monoclinic NaScP2O7 in #14 was studied in DFT-r2SCAN, where its V/N equals 12.8 Å³/atom. As measured, it has a volume of 13.09 Å³/atom (293 K, diffraction).
orthorhombic CaAg7Al5 in #44 was studied in DFT-r2SCAN, where its V/N equals 17.6 Å³/atom.
Within DFT-r2SCAN, orthorhombic Mg5Ni2Ga12 in #65 is found to have a V/N of 16.8 Å³/atom.
orthorhombic Pd4Pt5 in #71 was studied in DFT-r2SCAN, where its V/N equals 15.1 Å³/atom.
Within DFT-r2SCAN, tetragonal Pd6ZnAl in #123 is found to have a V/N of 14.5 Å³/atom.
Within DFT-r2SCAN, monoclinic MgTi5 in #8 is found to have a V/N of 18.0 Å³/atom.
Within DFT-r2SCAN, trigonal TiNbP2 in #164 is found to have a V/N of 16.0 Å³/atom.
Within DFT-r2SCAN, trigonal ScHfCS in #164 is found to have a V/N of 15.1 Å³/atom.
cubic ZrRhBi in #216 was studied in DFT-r2SCAN, where its V/N equals 21.9 Å³/atom.
orthorhombic In5Te3 in #63 was studied in r2SCAN+rVV10, where its V/N equals 29.6 Å³/atom.
rhombohedral Ni5Nb(PO4)6 in #146 was studied in r2SCAN+U, where its V/N equals 12.0 Å³/atom.
orthorhombic Sc6PdGa5 in #65 was studied in DFT-r2SCAN, where its V/N equals 18.6 Å³/atom.
Within DFT-r2SCAN, Cs2Ca(SeO3)2 in R-3m is found to have a V/N of 19.3 Å³/atom.
orthorhombic SrYAgS3 in #62 was studied in DFT-r2SCAN, where its V/N equals 23.1 Å³/atom.
Within DFT-r2SCAN, orthorhombic CaLaNi in #63 is found to have a V/N of 29.5 Å³/atom.
Within r2SCAN+rVV10, Cs2GeCl6 in Fm-3m is found to have a V/N of 29.0 Å³/atom. Measurements on it find a volume of 29.56 Å³/atom (diffraction).
Within DFT-r2SCAN, monoclinic PbCuOsO5 in #15 is found to have a V/N of 13.4 Å³/atom.
orthorhombic Ba12CaAg5 in #71 was studied in DFT-r2SCAN, where its V/N equals 47.8 Å³/atom.
Within DFT-r2SCAN, hexagonal MgTa2B6 in #191 is found to have a V/N of 9.1 Å³/atom.
orthorhombic Sn3Sb2Te in #70 was studied in r2SCAN+rVV10, where its V/N equals 29.2 Å³/atom.
Within DFT-r2SCAN, rhombohedral Sc4Rh2CuAg in #166 is found to have a V/N of 17.4 Å³/atom.
Within DFT-r2SCAN, tetragonal LaMg8Ag4 in #139 is found to have a V/N of 21.2 Å³/atom.
ε-GaTe was studied in r2SCAN+rVV10, where its V/N equals 30.4 Å³/atom. As measured, GaTe (C2/m) has a volume of 29.94 Å³/atom (diffraction).
Within DFT-r2SCAN, rhombohedral BiBO3 in #160 is found to have a V/N of 12.4 Å³/atom. When BiBO3 (P21/c) is measured, the volume is 13.07 Å³/atom (diffraction).